DFT results

Within r²SCAN+SOC, TaCuGeSi (P4/nmm) is found to have a density of states within about 0.2 eV of the Fermi level of 0.213 states/eV per atom.

Li2BaP2 (I4/mmm) was studied in PET-OMAD-S (machine-learned potential), where its bulk modulus equals 43 GPa.

Within HSE12s, Ga2AlAsSb2 (P3m1) (on the lattice of Ga2AlPSb2) is found to have a calculated band gap of 0.32 eV.

Within r2SCAN meta-GGA, AuF₅Rb₂ (P4/mmm) (at the lattice parameters of Rb₂CuF₅) is found to have a density of states within about 0.2 eV of the Fermi level of 0.619 states/eV per atom.

Within GGA-PBEsol, L12 Ni₃Pt (Pm3̄m) ((110)-plane biaxial strain: -1%) is found to have a net moment of 0.59 μB/atom. When unstrained Ni3Pt (Cu3Au type (L1_2), ordered, Pm-3m) is measured, the saturation moment per atom is 0.38 μB (annealed, ordered; extrapolated to 0 K).

Bi₂S₆Sr (P3̄1m) was studied in LDA (VWN), where its density of states within about 0.2 eV of the Fermi level equals 0.415 states/eV per atom.

Within HSE06+D3(BJ), NbS₂ (niobium(IV) sulfide) (R3m) (at the lattice parameters of NbSe₂) (remark: without LO-TO splitting) is found to have a top optical phonon of 392 cm-1. Measurements on unstrained NbS2 (3-layer polytype, R3m) find a highest zone-centre phonon of 450 cm⁻¹ (Raman spectroscopy).

Within WC, S₂SeTeZn₄ (Amm2) is found to have a mean electron mass of 0.12 m_e.

C₃GeSn₄ (I4̄2m) was studied in r2SCAN meta-GGA, where its energy of formation equals 0.70 eV/atom.

Within MACE-MPA-0 (machine-learned potential), A15 trivanadium silicide (uniaxially strained by +0.8% along [111]) is found to have a volume of 12.7 Å³/atom. Experiment gives unstrained V3Si (Pm-3n) a volume of 13.30 Å³/atom (diffraction).

BeTe₂Zn (Pmn2₁) was studied in r2SCAN meta-GGA, where its hole mass (harmonic mean over directions) equals 0.315 m_e.

BaSrSn2N4 (I-4) (-1% uniaxial strain along [110]) was studied in GGA-PBEsol (remark: doubtful), where its mean electronic relative permittivity equals 6.802 and its long-wavelength refractive index (mean over directions) equals 2.608.

CoCu₂Se₄Si (I4̄2m) was studied in MACE-MPA-0 (machine-learned potential) (remark: not the ground state; without LO-TO splitting), where its top optical phonon equals 349 cm-1.

CdK₂Rb₂Sb₂ (R3̄m) was studied in GGA-PBEsol, where its energy of formation equals -0.39 eV/atom.

Within GGA-PBEsol, HfNb₃P₂ (I4mm) (remark: without LO-TO splitting) is found to have a top optical phonon of 380 cm-1.

tetragonal molybdenum monoboride ((100)-plane biaxial strain: +0.8%) was studied in r2SCAN meta-GGA, where its density of states within about 0.2 eV of the Fermi level equals 0.325 states/eV per atom, its energy relative to the unstrained cell equals 2.619 meV/atom and its mean in-plane stress, positive in tension equals 5.042 GPa.

AlBaGaTe₄ (P4/nbm) was studied in r²SCAN+D3(BJ)-ATM (remark: without LO-TO splitting), where its top optical phonon equals 333 cm-1.

Within SevenNet-l3i5 (machine-learned potential), BiNa₂O₄Y (P2/m) is found to have an energy of formation of -2.05 eV/atom.

Within HSE06 hybrid DFT, CsRbOsO2F4 (Cm) is found to have a calculated band gap of 3.18 eV.

Within HSE06+D3(BJ), ZrMoS3Te (P3m1) is found to have an elastic constant C13 of 15.32 GPa, an elastic constant C33 of 90.15 GPa, an elastic constant C44 of 18.83 GPa, a largest spin moment on one atom of 0.350 μB and a Poisson's ratio (Hill average) of 0.338.

Within HSE06 hybrid DFT, Ag₂NiO₄Pt (P2/m) (ε = +3% along [010], all other strain components zero) is found to have a lowest optical phonon at the zone centre (negative if imaginary) of 26.95 cm⁻¹.

Sn3Si4C3 (R3m) was studied in HSE06 hybrid DFT, where its energy of formation equals 0.65 eV/atom.

ordered In₀.₈Al₀.₂P (Imm2) was studied in HSE06 hybrid DFT, where its calculated band gap equals 1.79 eV. In the lab, In0.8Al0.2P (P63mc) shows a band gap of 1.8 eV (nanostructure, 300 K, broad cathodoluminescence peak assigned to the shell).

Within r2SCAN meta-GGA, AgAu₂Sn₂ (P3̄m1) is found to have a volume of 22.5 Å³/atom.

LaZnP (Cmcm) was studied in HSE06 hybrid DFT, where its calculated band gap equals 0.00 eV.

Within r²SCAN+rVV10, HfO₁₀Ta₂W (P4mm) is found to have a mean electron mass of 1.01 m_e.

Within mBEEF, Al₃AsBP₃ (Pmm2) ((001)-plane biaxial strain: +1.5%, cell clamped out of plane) is found to have a calculated smallest direct gap of 1.367 eV.

AuTiZr₂ (P4/mmm) (at the lattice parameters of Zr₂TiCu) was studied in r2SCAN meta-GGA, where its resistivity times mean free path, ρλ (along c) equals 24.69 10⁻¹⁶ Ω m².

CGa₂S (I4̄2d) ((100)-plane biaxial strain: -3.6%, cell clamped out of plane) was studied in GGA-PBEsol, where its lowest optical phonon at the zone centre (negative if imaginary) equals 108.9 cm⁻¹, its mean electronic relative permittivity equals 7.779 and its long-wavelength refractive index (mean over directions) equals 2.789.

Within B3PW91, cubic Tl2SiF6 (Fm-3m) is found to have a calculated band gap of 6.60 eV.

Within PET-OMat-S (machine-learned potential), AsFe₃Ni₃Sb₂ (P6̄) (remark: not the ground state) is found to have a lowest optical phonon at the zone centre (negative if imaginary) of 56.37 cm⁻¹.

FeAl (iron monoaluminide) (Imma) ((001)-plane biaxial strain: +3%) was studied in r2SCAN meta-GGA (remark: without LO-TO splitting), where its top optical phonon equals 374 cm-1.